Calculated properties

MnFe2Ni in P4/mmm (-1% strain applied along the [001] axis) was studied in DFT-LDA (remark: doubtful), where its V/N equals 10 Å^3/atom.
Within rSCAN, YB6 in Pm-3m is found to have a V/N of 10 Å^3/atom.
Within GGA-PBE, In2GaP2As in P3m1 is found to have a V/N of 26 Å^3/atom.
Within PW91, NaSn2As2 in R-3m (+2.4% uniaxial strain along [1-100]) is found to have a V/N of 28 Å^3/atom. Experimentally, unstrained NaSn2As2 (R-3m) has a volume of 25.55 Å³/atom (diffraction).
Within SevenNet-l3i5 (machine-learned potential), IrCo in R-3m (-0.75% biaxial strain in the (0001) plane) (remark: not the ground state) is found to have a V/N of 13 Å^3/atom.
SiCO4 in P21 (under biaxial strain of +0.8% in the (010) plane) was studied in GGA-PBEsol, where its V/N equals 11 Å^3/atom.
Within PET-OMat-S (machine-learned potential), CoNbO4 in Cmmm is found to have a V/N of 11 Å^3/atom. As measured, CoNbO4 (C2/m) has a volume of 11.76 Å³/atom (diffraction).
zinc blende GaAs in F-43m (under biaxial strain of -3% in the (001) plane) was studied in GGA-PBE, where its V/N equals 23 Å^3/atom. Experimentally, unstrained GaAs (F-43m) has a volume of 22.59 Å³/atom (diffraction).